How well do first-principles methods describe MnNiSb (F-43m)?

Volume. Calculations give 18.59 Å³/atom with r²SCAN. Measurements give 17.35 Å³/atom (diffraction) and 17.16 Å³/atom (diffraction).

Density. Calculations give 7.01 g/cm³ with r²SCAN. In the lab it is 7530 kg/m³, or 7.53 g/cm³ (C1_b half-Heusler).